Simulation summary

## nickel carbodiimide (P-6m2), at a pressure of 8 GPa
DFT-PBEsol results
volume per atom: 8.6 Å3/atom
observed: NiCN2 (P63/mmc) at ambient pressure: volume = 9.98 Å³/atom (293 K, diffraction)